First-principles data

Task: estimate the TM result for the Fe-Pt-Ni compound Fe3PtNi4 (C2/m, no. 12) (-4.5% biaxial strain in (010), no Poisson relaxation).
Answer: net magnetization 1.4 μ_B/atom

Q: What does r2SCAN+rVV10 give for Ni2Pd2Cu (Cmcm)?
A: The electronic density of states near the Fermi level (within about 0.2 eV) is 1.008 states/eV per atom, the spin polarization around the Fermi energy is -72.68 % and the maximum atom-resolved spin moment is 0.959 μB.

Task: estimate the r2SCAN meta-GGA result for YPd5Se (P4/mmm) (-1.5% uniaxial strain along [001]).
Answer: V/N 17 A^3/atom

Q: What does r2SCAN meta-GGA give for Ru2CaS5O (Cm, no. 8) (+2% strain along [100], no Poisson relaxation)?
A: The electronic density of states near the Fermi level (within about 0.2 eV) is 0.400 states/eV per atom, the strain-induced change in total energy is 3.142 meV/atom and the applied uniaxial stress (σ > 0 for tension) is 3.133 GPa.

Task: estimate the PET-OMAD-S (machine-learned potential) result for titanium rhodium bismuth arsenide (Ti4Rh4Bi3As) (P-43m, no. 215).
Answer: ΔHf -0.6 eV atom⁻¹

Q: What does r2SCAN meta-GGA give for C14H14N4O4 (P-1)?
A: The calculated lowest direct bandgap is 1.958 eV.

Q: What does DFT-LDA give for C10H8Cl2CuI2N2 (P-1, no. 2)?
A: The net magnetization is 0.0 μ_B/atom.

Task: estimate the PET-OMat-S (machine-learned potential) result for lithium manganese arsenide (LiMnAs) (P4/nmm, no. 129) (remark: not the ground state).
Answer: V/N 14 A^3/atom

Q: What does r2SCAN+rVV10 give for CH8N4O4S (P-1, no. 2) (at 2 gigapascals)?
A: The electron effective mass is 4.01 m_e.

In experiments on unstrained Mg (P63/mmc), the volume is 23.24 Å³/atom (diffraction).
Q: What does TPSS give for hcp Mg (under biaxial strain of +1% in the (0001) plane) (remark: doubtful: the k-mesh, or the interpolation on it, may be too coarse)?
A: The V/N is 23 A^3/atom.

Q: What does SG4 give for TaRu4Al3 (Cmmm) (remark: doubtful: it includes the strain energy of another functional's geometry)?
A: The ΔHf is -0.7 eV atom⁻¹.

Q: What does HSE06 hybrid DFT give for tantalum silver carbide (Ta2Ag2C) (R-3m, no. 166)?
A: The wavenumber of the lowest-lying optical phonon at the Brillouin zone centre (negative if imaginary) is 62.06 cm-1.

Q: What does DFT (PBEsol) give for the Fe-Pt-Co-Ni compound Fe2Pt2CoNi2 (C2/m, no. 12)?
A: The V/N is 12 A^3/atom.

Q: What does DFT (PBEsol) give for potassium cobalt fluoride (KCoF3) (P4/mmm, no. 123) (+0.75% strain applied along the [001] axis)?
A: The net magnetization is 0.0 μ_B/atom.

Q: What does SevenNet-0 (machine-learned potential) give for barium magnesium sulfide (Ba2MgS3) (P-3m1, no. 164)?
A: The elastic modulus C11 is 50.68 GPa, the elastic modulus C12 is 61.09 GPa, the elastic modulus C13 is 38.13 GPa, the elastic modulus C33 is 87.78 GPa and the elastic modulus C44 is 18.11 GPa.

Q: What does PET-MAD-S 1.6 (machine-learned potential) give for BiAgCs2Br6 double perovskite (at 1.5 gigapascals)?
A: The V/N is 34 A^3/atom.

Task: estimate the OFR2 result for vanadium chromium germanide (V3Cr3Ge2) (R32, no. 155) (under biaxial strain of +0.8% in the (0001) plane).
Answer: electronic density of states near the Fermi level (within about 0.2 eV) 0.510 states/eV per atom

Task: estimate the HSE06 hybrid DFT result for Rb6O2ClBr (Cmmm) (on the lattice of K6O2ClBr).
Answer: calculated lowest direct bandgap 1.939 eV

Task: estimate the N12-SX result for the Sr-Mg-Al compound SrMg6Al2 (P4/mmm, no. 123) (under biaxial strain of -0.75% in the (001) plane) (remark: doubtful).
Answer: electronic density of states near the Fermi level (within about 0.2 eV) 0.310 states/eV per atom

Task: estimate the SevenNet-l3i5 (machine-learned potential) result for Ti4Ru5Al (P4/mmm) (+1.2% uniaxial strain along [100]).
Answer: strain-induced change in total energy 1.508 meV/atom and applied uniaxial stress (σ > 0 for tension) 2.776 GPa

Task: estimate the PET-OMat-S (machine-learned potential) result for the Mo-Nb compound Mo4Nb (I4/m, no. 87).
Answer: V/N 16 A^3/atom

Task: estimate the PET-OMAD-S (machine-learned potential) result for the Ca-Au-Al compound Ca2Au5Al2 (P4/mmm, no. 123).
Answer: shear modulus (VRH average) 9.66 GPa, VRH-averaged elastic modulus E 27.88 GPa, elastic modulus C11 97.11 GPa, elastic modulus C12 60.66 GPa, elastic modulus C13 79.57 GPa and elastic modulus C33 107.2 GPa

Q: What does HSE06 hybrid DFT give for zirconium niobium selenide (ZrNb3Se8) (R-3m, no. 166) (under biaxial strain of +1.2% in the (0001) plane)?
A: The calculated bandgap energy is 0.0 eV.

Task: estimate the HSE06 hybrid DFT result for the Au-Al-Zn compound Au2Al3Zn (Pn-3m, no. 224).
Answer: ΔHf -0.4 eV atom⁻¹

Task: estimate the DFT (PBEsol) result for the Co-Zn compound Co3Zn4 (R-3m, no. 166).
Answer: wavenumber of the lowest-lying optical phonon at the Brillouin zone centre (negative if imaginary) 84.61 cm-1

Q: What does DFT (PBEsol) give for CdBeGe2As4 (I-42m, no. 121)?
A: The V/N is 22 A^3/atom.

Task: estimate the rSCAN result for ZnRhCo2C (P4/mmm) (remark: doubtful).
Answer: V/N 11 A^3/atom

Task: estimate the DFT (PBEsol) result for Hg2Pb3S2Te3 (Cm, no. 8) (-1.6% strain applied along the [010] axis).
Answer: V/N 28 A^3/atom

Q: What does PBE0 give for Ca4Cd2As2BiSb (Cm, no. 8) (fixed Ca4Mg2As2BiSb cell)?
A: The calculated bandgap energy is 1.7 eV.

Q: What does DFT (PBEsol) give for ruthenium platinum nickel silicide (RuPtNi4Si6) (Pmm2, no. 25)?
A: The Debye temperature from elastic constants is 472.2 K.

Task: estimate the DFT-LDA result for the Ba-Pd-Au-Ga compound BaPdAuGa (R3m, no. 160) (remark: doubtful: it includes the strain energy of another functional's geometry).
Answer: ΔHf -0.6 eV atom⁻¹

Task: estimate the r2SCAN meta-GGA result for zirconium platinum silicide (Zr3Pt2Si4) (C2/m, no. 12) (+1.5% biaxial strain in (010), no Poisson relaxation).
Answer: reflectivity at 589 nm 53.52 %, index of refraction at 589 nm 3.372, extinction coefficient k at 589 nm 3.147, index of refraction at 193 nm 1.958 and extinction coefficient k at 193 nm 2.309